Simulation summary

## Pd2 S3 Se1 (space group Pc, monoclinic), free-standing 2D crystal, 2 layers
rVV10 results
calculated Eg (direct): 0.815 eV

## K2 Nb1 O4 Rb1 (space group I-42m, tetragonal), (100) slab, 8.9 Å film
DFT (PBEsol) results
calculated Eg (direct): 2.519 eV

## Li4 S1 Se1 (space group P4/mmm, tetragonal), (101) slab, 10.0 Å film
HSE06 hybrid DFT results
calculated Eg (direct): 4.132 eV

## Cs1 Sb1 Sn1 (space group P6_3mc, hexagonal), (11-20) slab, 6.7 Å film
HSE06 hybrid DFT results
calculated Eg (direct): 1.131 eV

## Al1 B2 Ga1 P4 (space group Cm, monoclinic), (010) slab, 8.7 Å film
vdW-DF-cx results
calculated Eg (direct): 0.897 eV

## As1 Mg1 P1 Si1 (space group Cc, monoclinic), (010) slab, 4.1 Å film
HISS results
calculated Eg (direct): 2.256 eV

## Cd1 Hg1 Se3 Zn1 (space group Cm, monoclinic), (010) slab, 8.4 Å film
HSE06 hybrid DFT results
calculated Eg (direct): 1.979 eV

## β-strontium carbodiimide, (11-20) slab, 5.9 Å film
SG4 results
calculated Eg (direct): 2.527 eV

## Al3 As4 Ga2 P1 (space group Imm2, orthorhombic), (010) slab, 8.0 Å film
HSE06 hybrid DFT results
calculated Eg (direct): 2.240 eV

## Hg3 Se4 Zn1 (space group I-42m, tetragonal), (100) slab, 15.0 Å film
N12-SX results
calculated Eg (direct): 1.171 eV

## ScNbO4 (scandium orthoniobate) (space group C2/c, monoclinic), (010) slab, 15.7 Å film
WC results
remark: doubtful: the cells may differ in a second way, such as a distortion that only some of them made, so their differences needn't come from the stated change
calculated Eg (direct): 3.426 eV
observed: ScNbO4 (P2/c): optical gap = 4.8 eV (from a fit with excitons, not a Tauc plot, at room temperature, by diffuse reflectance, on a powder)

## F6 K2 Na1 Rh1 (space group Fm-3m, cubic), (110) slab, 5.9 Å film
HISS results
calculated Eg (direct): 5.737 eV

## TeSO4 (space group Ima2), (010) surface, 12.3 Å film
HSE06 hybrid DFT results
calculated Eg (direct): 4.628 eV

## In5As2Sb3 (space group Cm), (010) surface, 9.0 Å film
HSE06 hybrid DFT results
calculated Eg (direct): 1.348 eV
observed: bulk InAs0.4Sb0.6 (alloy, F-43m): optical gap = 0.1 eV (298 K, approximate composition of gap minimum; may be raised by Moss-Burstein shift, optical absorption)

## As1 S1 Th1 (space group P4/nmm, tetragonal), (100) slab, 7.9 Å film
r2SCAN+SOC results
calculated Eg (direct): 0.864 eV

## Mo1 S7 Se1 W3 (space group Pm, monoclinic)
HSE06@PBE results
calculated Eg (direct): 2.082 eV

## Pb4 S3 Se2 Sn1 (space group Imm2, orthorhombic), (100) slab, 8.4 Å film
r2SCAN meta-GGA results
calculated Eg (direct): 1.397 eV

## Hg1 Se2 Tl2 (space group Pbam, orthorhombic), (010) slab, 17.1 Å film
r2SCAN meta-GGA results
calculated Eg (direct): 1.302 eV

## P (elemental phosphorus) (space group P-3m1, trigonal), free-standing 2D crystal, 2 layers
HSEsol results
calculated Eg (direct): 2.484 eV
observed: P (black phosphorus, monolayer, Cmce): optical gap = 1.75 eV (monolayer, photoluminescence)

## Ga2 O6 Sr3 (space group I4/mmm, tetragonal), (101) slab, 3.8 Å film
HSE06 hybrid DFT results
calculated Eg (direct): 3.578 eV

## LaVO4 (lanthanum orthovanadate) (space group I4_1/a, tetragonal)
HSE06 hybrid DFT results
calculated Eg (direct): 4.915 eV

## Ca1 Cl1 O2 Y1 (space group C2/m, monoclinic), (010) slab, 7.9 Å film
HISS results
calculated Eg (direct): 5.531 eV

## CsIBr2 (cesium dibromoiodate(I)) (space group R-3m, rhombohedral), (11-20) slab, 9.6 Å film
r2SCAN+SOC results
calculated Eg (direct): 2.024 eV

## Cl4 Cs2 O2 Ru1 (space group I4/mmm, tetragonal), (100) slab, 7.2 Å film
DFT (PBEsol) results
calculated Eg (direct): 1.374 eV

## HfZr2S6 (space group R-3), sheet, 1 layer
optB88-vdW results
calculated Eg (direct): 1.671 eV

## Cu2CrSe4 (space group I-42m), sheet, 3 layers
r2SCAN meta-GGA results
calculated Eg (direct): 0.536 eV

## Br1 Cl1 H1 Tl1 (space group Cm, monoclinic)
HSE06 hybrid DFT results
calculated Eg (direct): 4.735 eV

## As2 B4 P1 Sb1 (space group R3m, rhombohedral)
HISS+SOC results
calculated Eg (direct): 2.686 eV
hole effective mass (harmonic mean over directions): 0.282 m0

## Cs2 H1 Pb1 Sb1 (space group P2_1/m, monoclinic), (010) slab, 11.6 Å film
r2SCAN meta-GGA results
remark: doubtful: the gap is so narrow that the bands may be crossed or inverted
calculated Eg (direct): 0.027 eV

## Cu2 S3 Zr1 (space group P2_1/m, monoclinic), free-standing 2D crystal, 3 layers
HSE06+D3 results
calculated Eg (direct): 1.557 eV

## delafossite ScAgO2 (space group R-3m), (11-20) surface, 8.0 Å film
r2SCAN+D3(BJ) results
calculated Eg (direct): 2.697 eV

## Cd3 S2 Te3 Zn2 (space group Imm2, orthorhombic), (100) slab, 8.6 Å film
r2SCAN+rVV10 results
calculated Eg (direct): 1.508 eV